{"compound": "Ca₂Pd₂Zn₃", "space_group": "C2/m", "method": "r²SCAN", "average volume per atom [Å³ per atom]": 19.6}
{"compound": "Sc2MgAu3", "space_group": "P4/mmm", "method": "r²SCAN", "average volume per atom [Å³ per atom]": 18.8}
{"compound": "K₃GdAs₂S₈", "space_group": "C2/c", "method": "r2SCAN+rVV10", "average volume per atom [Å³ per atom]": 26.8, "measured": "volume 27.30 Å³/atom (200 K, diffraction)"}
{"compound": "Sr2Cu2GaAlO7", "space_group": "Ima2", "method": "r²SCAN", "average volume per atom [Å³ per atom]": 12.3}
{"compound": "Ti₂FeIr₂AuAl₂", "space_group": "P-4m2", "method": "r²SCAN", "average volume per atom [Å³ per atom]": 14.4}
{"compound": "FeV₂O₆", "space_group": "P2₁/c", "method": "r2SCAN+U", "average volume per atom [Å³ per atom]": 9.9}
{"compound": "Mg₂NiPd", "space_group": "P4/mmm", "method": "r²SCAN", "average volume per atom [Å³ per atom]": 14.8}
{"compound": "KPdPu₂Se₄", "space_group": "Cmcm", "method": "r2SCAN+rVV10", "average volume per atom [Å³ per atom]": 26.4}
{"compound": "PbBi₂MgO₆", "space_group": "R3", "method": "r²SCAN", "average volume per atom [Å³ per atom]": 14.1}
{"compound": "Y4RuAg3", "space_group": "P4/mmm", "method": "r²SCAN", "average volume per atom [Å³ per atom]": 22.7}
{"compound": "Ti₂MoFe₅B₂", "space_group": "P4/mbm", "method": "r²SCAN", "average volume per atom [Å³ per atom]": 10.7}
{"compound": "C5H3ClN2O2", "space_group": "P21/c", "method": "r2SCAN+rVV10", "average volume per atom [Å³ per atom]": 11.2, "measured": "volume 12.15 Å³/atom (293 K, diffraction)"}
{"compound": "Na2BaBiH", "space_group": "P4/mmm", "method": "r2SCAN+rVV10", "average volume per atom [Å³ per atom]": 27.2}
{"compound": "Ca₃Pt₇Zn₂", "space_group": "R-3m", "method": "r²SCAN", "average volume per atom [Å³ per atom]": 18.1}
{"compound": "Cs₂Y₂Bi₂S", "space_group": "I4/mmm", "method": "r2SCAN+rVV10", "average volume per atom [Å³ per atom]": 38.6}
{"compound": "Sr(XeF₂)₃(PF₆)₂", "space_group": "C2/m", "method": "r2SCAN+rVV10", "average volume per atom [Å³ per atom]": 15.6}